ZrAl [P4/nmm, No. 129] by r2SCAN → V/N 19.5 Å^3/atom
Al3GaN2P2 [P3m1, No. 156], +1.5% biaxial strain in the (0001) plane by MACE-MPA-0 (machine-learned potential) → V/N 15.9 Å^3/atom
PbSnCs2Sb2 [Pm, No. 6] by r2SCAN → V/N 42.6 Å^3/atom
NiRhAs [F-43m, No. 216] by PET-OMat-S (machine-learned potential) → V/N 14.7 Å^3/atom; vs experimental value: NiRhAs (P4/nmm): volume 12.93 Å³/atom (diffraction)
Al2B4N3P3 [C222, No. 21] by r2SCAN → V/N 10.2 Å^3/atom
Pt9NiMn2 [P-3m1, No. 164], +1.6% biaxial strain in the (0001) plane by r2SCAN → V/N 15.0 Å^3/atom
Rh4VMg3 [R-3m, No. 166] by r2SCAN → V/N 14.3 Å^3/atom
Se2Te [C2, No. 5] by r²SCAN+D3(BJ) (remark: doubtful: it relaxed to a cell whose proportions differ from the given one's by over 8%) → V/N 29.0 Å^3/atom
AlAuCs2H6 [Cm, No. 8] by PBEsol → V/N 19.5 Å^3/atom
chalcopyrite magnesium germanium arsenide by LDA → V/N 24.0 Å^3/atom
PbLiNa2 [F-43m, No. 216] by PET-OMAD-S (machine-learned potential) → V/N 24.8 Å^3/atom
Ru2LuB2 [I4/mmm, No. 139] by OFR2 → V/N 14.0 Å^3/atom
fluorine (F) [Fmmm, No. 69] by PBEsol+D3 → V/N 15.3 Å^3/atom
Li2KCs3P2 [Pm, No. 6] by r2SCAN → V/N 33.8 Å^3/atom
wolframite indium tantalate, -1% biaxial strain in the (001) plane by PBEsol → V/N 11.9 Å^3/atom; vs experimental value: unstrained InTaO4 (P2/c): volume 11.98 Å³/atom (diffraction)
Rb2KF3 [I4/mmm, No. 139] by PBEsol → V/N 28.6 Å^3/atom
half-Heusler SnPtZr, +1.5% uniaxial strain along [001] by WC → V/N 21.3 Å^3/atom
Zn2FeMn [Fm-3m, No. 225] by PET-OMat-S (machine-learned potential) → V/N 13.1 Å^3/atom
SnSi7 [I-42m, No. 121] by PBEsol → V/N 21.5 Å^3/atom
YSi2 [P6/mmm] by MACE-MPA-0 (machine-learned potential) → V/N 19.3 Å^3/atom; vs experimental value: volume 17.53 Å³/atom (diffraction)
TaSi2C3 [P3m1], +2% uniaxial strain along [0001] by AM05 → V/N 11.8 Å^3/atom
RbCsO2 [C2221, No. 20] by LDA → V/N 22.4 Å^3/atom
BiMgBaH [P4/nmm, No. 129] by LDA → V/N 24.8 Å^3/atom
InAl3Sb4 [P3m1] by LDA → V/N 29.6 Å^3/atom
Zn2Pt2AgLa [Cccm, No. 66] by PBEsol → V/N 18.0 Å^3/atom
Cu2BrI [P42cm, No. 101] by r²SCAN+D3(BJ) → V/N 26.7 Å^3/atom
SrGaScS4 [P4/nbm] by r2SCAN → V/N 24.9 Å^3/atom
Pd3Pt2 [I4/mmm, No. 139], +0.5% biaxial strain in the (110) plane by HSE06 → V/N 15.0 Å^3/atom
ZnCdO2 [I-42d], at 12 GPa by r2SCAN → V/N 11.7 Å^3/atom
Cu2TlCsBr3Cl [P1, No. 1], -1.2% biaxial strain in the (001) plane by PET-MAD-S 1.6+D3(BJ) (machine-learned potential) → V/N 31.9 Å^3/atom
SnSrAs [P21/m, No. 11] by r2SCAN → V/N 29.4 Å^3/atom
Pt4MgY3Sb4 [P-43m, No. 215] by LDA → V/N 22.1 Å^3/atom